Simulation summary

Formula  Space group  observed  Functional  Volume [Å³/atom]
potassium lead tribromide  Amm2  -  PBEsol  37.4
Bi4Se5Te  C2/m  -  PET-OMat-S+D3(BJ) (machine-learned potential)  29.3
C11b HfPd₂  -  -  PBE  17.2
Ge2BiSbSe5  Cm  -  LDA  25.5
Al₅AsP₃Sb  Pm  -  PBEsol  22.5
arsenic triiodide  R-3  volume = 40.19 Å³/atom (diffraction)  LDA  35.1
Se₆Sn₂Ti  R-3  -  PBE+D3(BJ)  23.9
C₂InMgMn₆  Fm-3m  -  PET-OMat-S (machine-learned potential)  11.9